DFT results

## cubic Ti4Os7Si6 [Im-3m, No. 229]
GGA-PBE results
atomic volume: 15 Å³/atom

## monoclinic ordered AuI0.5Cl1.5 [Cc, No. 9]
r²SCAN results
atomic volume: 33 Å³/atom

## tetragonal Ba2Pd3O4Br2 [I4/mmm, No. 139]
r²SCAN results
atomic volume: 22 Å³/atom

## monoclinic Fe2O3 [Cc, No. 9]
GGA-PBE results
atomic volume: 15 Å³/atom
experiment: Fe2O3 (R-3c): volume = 10.06 Å³/atom (diffraction)

## C3HS5Cl [P1]
r²SCAN results
atomic volume: 20 Å³/atom

## orthorhombic TaNi3 [Pmma, No. 51]
r²SCAN results
atomic volume: 12 Å³/atom
experiment: TaNi3 (Pmmn): volume = 12.34 Å³/atom (diffraction)

## orthorhombic CsBaBr3 [Cmcm, No. 63]
GGA-PBE results
atomic volume: 45 Å³/atom

## hexagonal ScCoSi [P63/mmc, No. 194]
r²SCAN results
atomic volume: 15 Å³/atom

## monoclinic Li4CuSeO6 [C2/m, No. 12]
r²SCAN results
atomic volume: 9 Å³/atom

## orthorhombic LiMoF4 [Cmmm, No. 65]
r²SCAN results
atomic volume: 12 Å³/atom

## tetragonal SrAg2Sn2 [P4/nmm, No. 129]
r²SCAN results
atomic volume: 26 Å³/atom
experiment: SrAg2Sn2 (I4/mmm): volume = 25.58 Å³/atom (diffraction)

## NaCl [R3m]
LDA results
atomic volume: 32 Å³/atom
experiment: NaCl (Fm-3m): volume = 22.43 Å³/atom (298 K, diffraction)

## trigonal IrTeBr [P3m1, No. 156], non-spin-polarized
GGA-PBE results
atomic volume: 31 Å³/atom

## trigonal BaSrH3Cl [P3m1, No. 156]
r2SCAN+rVV10 results
atomic volume: 18 Å³/atom

## rhombohedral Pr2CoAlO6 [R-3, No. 148]
r²SCAN results
atomic volume: 11 Å³/atom

## rhombohedral NaZn2AlSe4 [R-3m, No. 166]
r2SCAN+rVV10 results
atomic volume: 22 Å³/atom

## monoclinic Mg2I2O9 [Cm, No. 8]
r²SCAN results
atomic volume: 12 Å³/atom

## Ba2ScPaO6 [C2/m]
r²SCAN results
atomic volume: 16 Å³/atom

## Sn5GeAs4 [P3m1]
r²SCAN results
atomic volume: 30 Å³/atom

## KZn4BiAs2 [R-3m]
r²SCAN results
atomic volume: 24 Å³/atom

## trigonal Cs3Bi2I6Cl3 [P-3m1, No. 164]
r²SCAN results
atomic volume: 43 Å³/atom

## Li6Cd5Se6S2 [P-4m2]
r²SCAN results
atomic volume: 23 Å³/atom

## tetragonal GeP [I4mm, No. 107]
r2SCAN+D4 results
atomic volume: 18 Å³/atom
experiment: GeP (C2/m): volume = 20.75 Å³/atom (90 K, diffraction)

## tetragonal BaMnBeAs2 [I-4m2, No. 119]
r²SCAN results
atomic volume: 22 Å³/atom